Computed values

According to MS1, Ta2CB in P-6m2 has a volume of 13.6 Å3/atom.
According to r2SCAN+D3(BJ), ZnPI in Cmcm has a volume of 26.8 Å3/atom.
According to HSE06, InZnAgTa in P4mm has a volume of 17.6 Å3/atom.
According to r2SCAN, ordered In₀.₆Al₀.₄P₀.₆As₀.₄ in R3m (under an applied pressure of 1.5 GPa) has a volume of 24.1 Å3/atom.
At the PBEsol level, PbW₆Ge₂P₃ in Cmm2 shows a volume of 15.5 Å3/atom.
According to r2SCAN+D4, K3Ag3AsP in R3m has a volume of 26.6 Å3/atom.
At the OFR2 level, Ti₂AgAs₃ in P-4m2 shows a volume of 17.0 Å3/atom.
In experiments on unstrained AlSb (F-43m), the volume is 28.86 Å³/atom (diffraction). At the HSE06 level, AlSb in P42/mnm (-0.5% uniaxial strain along [110]) shows a volume of 30.8 Å3/atom.
According to PBEsol, NiTa in P4/mmm has a volume of 13.8 Å3/atom.
According to r2SCAN+SOC, Al₄RhIr in C2/m has a volume of 14.0 Å3/atom.
At the r2SCAN+D3(BJ) level, YBiO2I2 in P4mm shows a volume of 24.1 Å3/atom.
According to HSE06, AlPd₂Ta in P4/mmm ((001) biaxial strain, ε = +1%) has a volume of 15.2 Å3/atom.
At the WC level, YCaAgF₆ in P3 shows a volume of 12.4 Å3/atom.
At the r2SCAN+D3(BJ) level, WSTe in R3m (under an applied pressure of 4.5 GPa) shows a volume of 19.9 Å3/atom.
According to SOGGA, AuAgTa₃ in I4mm has a volume of 17.0 Å3/atom.
At the rev-vdW-DF2 level, Ti3S2Se4 in P-3m1 shows a volume of 20.4 Å3/atom.